First-principles data

[HSE] TiSiO₄ (space group #65), -0.8% biaxial strain in the (001) plane: calculated E_g (direct) = 2.653 eV
[GGA-PBE] V₂HgP₄O₁₄ (space group #2), -3% biaxial strain in the (010) plane: max. atomic spin moment m_s = 1.428 μ_B
[SevenNet-l3i5 (machine-learned potential)] Tl₂Ge₂Cl₃Br₃ (space group #115): volume = 31.5 A^3/atom
[PET-MAD-S 1.6 (machine-learned potential)] WTeS6 (space group P4/mmm): volume = 29.2 A^3/atom
[DFT-LDA] MoSSe (space group #187), -1.6% uniaxial strain along [1-100]: calculated E_g (direct) = 0.977 eV
[LAK] NaLaZr2O6 (space group Pmma), Pmma order with 67% unlike pairs (remark: doubtful): conduction-band effective mass = 0.77 m_e
[GGA-PBE] Hf2ZrTi3H6 (space group Pm): density of states N(E) averaged over approximately E_F ± 0.4 eV = 0.596 states/eV per atom
[GGA-PBE] ordered Mg₀.₂Zn₀.₈O (space group #8), -2.4% biaxial strain in the (100) plane: a-axis length = 10.85 Å, lattice parameter b = 3.198 Å, cell parameter along the c axis = 7.809 Å, mass density = 5.040 g/cm³, mean nearest-neighbor separation = 1.979 Å, shortest Zn–neighbor distance in the first coordination shell = 1.984 Å
[GGA-PBE] Sc₂YN₃ (space group #164), +2% uniaxial strain along [0001], other dimensions held (remark: doubtful: the gap is so narrow that the bands may be crossed or inverted): calculated E_g = 0.03 eV
[GGA-PBEsol] ordered Cd₀.₇₅Hg₀.₂₅Se (space group #215) (remark: doubtful: the gap is so narrow that the bands may be crossed or inverted): calculated E_g = 0.11 eV
[r²SCAN] AuPd₂ (space group #71), +4.5% shear strain between [100] and [010]: density of states N(E) averaged over approximately E_F ± 0.2 eV = 1.213 states/eV per atom, E_strained − E_unstrained = 7.050 meV/atom, shear stress τ = 3.134 GPa
[SevenNet-0 (machine-learned potential)] TaScO₄ (space group #4), +3% biaxial strain in the (100) plane: E_strained − E_unstrained = 21.21 meV/atom, average of the two in-plane principal stresses (tension taken as positive) = 9.548 GPa
[PET-OMAD-S (machine-learned potential)] KN₃ (space group #123) (remark: without LO-TO splitting): top zone-centre optical mode = 2153 cm-1 [expt.: KN3 (I4/mcm): highest zone-centre phonon = 2030 cm⁻¹ (powder, IR spectroscopy)]
[GGA-PBEsol] Ga₂Pd₂TaSc (space group #26): calculated E_g = 0.00 eV
[GGA-PBEsol] SnCu₂Ag (space group #187), -1.6% biaxial strain in the (0001) plane: volume = 17.1 A^3/atom
[PET-OMat-S (machine-learned potential)] In₃ScC₃ (space group #194): lowest optical phonon frequency at Γ (imaginary shown as negative) = 44.23 cm-1
[PET-OMat-S (machine-learned potential)] Pd2AuIn (space group Fm-3m): formation energy per atom = -0.41 eV per atom
[DFT-LDA] α-quartz SiO₂, at 4.5 GPa: lowest optical phonon frequency at Γ (imaginary shown as negative) = 144.9 cm-1, average high-frequency dielectric constant = 2.672, directionally averaged long-wavelength refractive index = 1.635, Δn (n_e − n_o) = 0.013 [expt.: SiO2 (quartz (amethyst), P3121) at ambient pressure: size of the birefringence = 0.009 (single crystal); SiO2 (quartz, P3121) at ambient pressure: refractive index = 1.553 (at 589.3 nm, 293 K); SiO2 (α-quartz, P3121) at ambient pressure: electronic permittivity = 2.4]
[GGA-PBE] V6GaSi (space group Pm-3), +3% biaxial strain in the (001) plane, other dimensions held: density of states N(E) averaged over approximately E_F ± 0.2 eV = 1.693 states/eV per atom, max. atomic spin moment m_s = 0.000 μ_B, average of the two in-plane principal stresses (tension taken as positive) = 10.29 GPa
[MACE-MPA-0 (machine-learned potential)] CuNaO (space group #139), +2% biaxial strain in the (001) plane: E_strained − E_unstrained = 3.814 meV/atom, average of the two in-plane principal stresses (tension taken as positive) = 1.840 GPa
[TPSS] HfZrSiGe (space group #47): density of states N(E) averaged over approximately E_F ± 0.2 eV = 0.408 states/eV per atom, average v_F = 4.394 10⁵ m/s
[GGA-PBEsol] 4H-Cu (space group P63/mmc), +0.5% uniaxial strain along [11-20]: DOS(E_F) = 0.296 states/eV per atom, average v_F = 10.04 10⁵ m/s, E_strained − E_unstrained = 0.096 meV/atom, uniaxial normal stress (compression negative) = 0.593 GPa
[revTPSS] VSi₅C₆ (space group #115), at 2.5 GPa: density of states N(E) averaged over approximately E_F ± 0.4 eV = 0.174 states/eV per atom
[DFT-LDA] NbZrHfN₃ (space group #107), -1% biaxial strain in the (110) plane (remark: doubtful: the average over energy may be far from the value at the Fermi level itself, and can even change the other way): density of states N(E) averaged over approximately E_F ± 0.2 eV = 0.326 states/eV per atom
[GGA-PBEsol] Ba2CuS3 (space group P-6): max. atomic spin moment m_s = 0.143 μ_B
[GGA-PBE] Be15Ti6Co8 (space group Fm-3m): a-axis length = 10.62 Å
[GGA-PBE] rock-salt YN: volume = 14.7 A^3/atom [expt.: volume = 14.50 Å³/atom (diffraction)]
[PET-OMat-S (machine-learned potential)] GaCo₂Mn (space group #225), on the lattice of MnCo2Sb: longitudinal sound speed in the polycrystalline material = 4.308 km/s, polycrystalline shear wave velocity = 2.586 km/s, θ_D^el = 357.4 K [expt.: unstrained GaCo2Mn (L21 full Heusler, Fm-3m): Debye temperature = 360 K (single crystal, calorimetric, specific heat)]
[GGA-PBEsol] SnNbPb₂O₆ (space group #123): density of states N(E) averaged over approximately E_F ± 0.2 eV = 0.355 states/eV per atom
[GGA-PBEsol] NiCu₃ (space group #221): bulk elastic modulus = 181 GPa
[DFT-LDA] Mo₄W₂TaTi (space group #123), +2.25% biaxial strain in the (001) plane: density of states N(E) averaged over approximately E_F ± 0.2 eV = 0.579 states/eV per atom, E_strained − E_unstrained = 24.14 meV/atom, average of the two in-plane principal stresses (tension taken as positive) = 11.16 GPa
[r2SCAN+D4] Tl₂Cs₂Br₃Cl₃ (space group #42), +1.6% uniaxial strain along [010], other dimensions held: conduction-band effective mass = 0.29 m_e